Calculated properties

PBE+D3(BJ) predicts that Na2BiSbO6 [#146] (under biaxial strain of +2% in the (0001) plane, other dimensions fixed) has a computed E_gap of 1.19 eV.
PBE predicts that cubic Ag2O [#224] has a computed E_gap of 0.00 eV. In the lab, it shows a band gap of 1.2 eV (approximate value).
HSE06@PBE gives ordered Ga0.8Al0.2P [#8] a computed E_gap of 2.30 eV.
AM05 predicts that TaWMo6 [Pm] (-0.5% biaxial strain in the (001) plane) has a computed E_gap of 0.00 eV.
LDA gives NbWCo6 [#187] (ferromagnetically ordered) a computed E_gap of 0.00 eV.
PBEsol gives rocksalt RbH [#225] ((001) in-plane biaxial strain of +1.5%) a computed E_gap of 2.70 eV. As measured, unstrained RbH (Fm-3m) has an optical gap of 4.91 eV (at an unstated temperature, by optical transmission).
PBE predicts that CsW2N6 [#227] (at 5 gigapascals) has a computed E_gap of 0.00 eV.
HSE06 gives rutile MgF2 [#136] a computed E_gap of 9.15 eV. In the lab, it shows a band gap of 12.4 eV (reflectance).